Simulation summary

Q: What does r2SCAN+U+rVV10 give for monoclinic LiFeW3Cl12 (space group P2)?
A: The volume per atom is 22.9 Å3/atom.

Q: What does r2SCAN+rVV10 give for CuInS2 (space group Pna21)?
A: The volume per atom is 20.9 Å3/atom.
Experimentally, CuInS2 (I-42d) has a volume of 21.04 Å³/atom (diffraction).

Task: estimate the r²SCAN result for rhombohedral Sc2Ni6Be11 (space group R-3m).
Answer: volume per atom 10.1 Å3/atom

Task: estimate the r2SCAN+rVV10 result for epsilon-iron(III) oxide-hydroxide.
Answer: volume per atom 8.2 Å3/atom
In experiments on it, the volume is 8.19 Å³/atom (diffraction).

Q: What does r²SCAN give for monoclinic caesium tetrafluoroaluminate (space group C2/c)?
A: The volume per atom is 17.6 Å3/atom.
As measured, CsAlF4 (P-62m) has a volume of 16.12 Å³/atom (diffraction).

Q: What does r2SCAN+rVV10 give for rhombohedral KInBr2 (space group R-3m)?
A: The volume per atom is 35.4 Å3/atom.

Q: What does r²SCAN give for CaYRu2O6 (space group Amm2)?
A: The volume per atom is 11.1 Å3/atom.

Q: What does r2SCAN+rVV10 give for monoclinic thallium antimony ditelluride (space group C2/c)?
A: The volume per atom is 35.1 Å3/atom.
Experimentally, TlSbTe2 (R-3m) has a volume of 32.93 Å³/atom (diffraction).

Task: estimate the HSE06 result for tetragonal PbPdF4 (space group I4/mcm).
Answer: volume per atom 15.9 Å3/atom

Task: estimate the r²SCAN result for tetragonal Ba5Sn3 (space group I4/mcm) (NSP calculation).
Answer: volume per atom 44.1 Å3/atom
In experiments on Ba5Sn3 (I4/mcm), the volume is 42.66 Å³/atom (diffraction).

Q: What does r²SCAN give for Ti2CoAu2 (space group I4/mmm)?
A: The volume per atom is 15.6 Å3/atom.

Task: estimate the r2SCAN+U+rVV10 result for Rb2MnF5 (space group Cmc21).
Answer: volume per atom 18.4 Å3/atom

Task: estimate the r²SCAN result for monoclinic InAlTe3 (space group Cm).
Answer: volume per atom 39.8 Å3/atom

Task: estimate the r2SCAN+rVV10 result for trigonal PaO2F (space group P-3m1).
Answer: volume per atom 14.1 Å3/atom

Q: What does PBE give for monoclinic CsSrPS4 (space group P2_1)?
A: The volume per atom is 30.4 Å3/atom.

Q: What does PBE give for trigonal Li7Pt2As3 (space group P3m1)?
A: The volume per atom is 14.1 Å3/atom.